First-principles data

In7P4As3 [Cm], +1.2% biaxial strain in the (001) plane / PET-MAD-S 1.6 (machine-learned potential) / V/N 27.2 A^3/atom
trigonal In₂AlN₃ [P3̄m1, No. 164], at p = 8 GPa / PET-OMat-S (machine-learned potential) / V/N 11.0 A^3/atom
tetragonal Pb₂ZrTiO₆ [P4mm, No. 99], biaxially strained by -1.2% in the (100) plane / DFT (PBE) / V/N 14.1 A^3/atom
tetragonal KLiHI [P4mm, No. 99], biaxially strained by -1.5% in the (100) plane / PET-MAD-S 1.6 (machine-learned potential) / V/N 26.9 A^3/atom
hexagonal Zr₂Fe₃Ga [P6₃/mmc, No. 194] / PET-OMat-S (machine-learned potential) / V/N 14.9 A^3/atom
tetragonal HfZr₂TiO₈ [I4̄2m, No. 121] / MACE-MPA-0 (machine-learned potential) / V/N 11.4 A^3/atom
tetragonal Na₃AuO₃ [P4₂/mnm, No. 136] / DFT (PBEsol) / V/N 14.3 A^3/atom
trigonal HfGe₂SiO₈ [P3, No. 143], biaxially strained by +2.4% in the (0001) plane / DFT (PBE) / V/N 20.7 A^3/atom
tetragonal YInAlN₃ [I4mm, No. 107] / DFT (PBEsol) / V/N 12.0 A^3/atom
cubic AuIn₂ [Fm3̄m, No. 225] / DFT (PBE) / V/N 24.7 A^3/atom [experiment: volume 22.91 Å³/atom (diffraction)]
tetragonal BaSrHf₂O₆ [P4/mmm, No. 123] / PET-OMat-S+D3(BJ) (machine-learned potential) / V/N 14.3 A^3/atom
LiBPbO4 [I-4] / DFT (PBEsol) / V/N 11.7 A^3/atom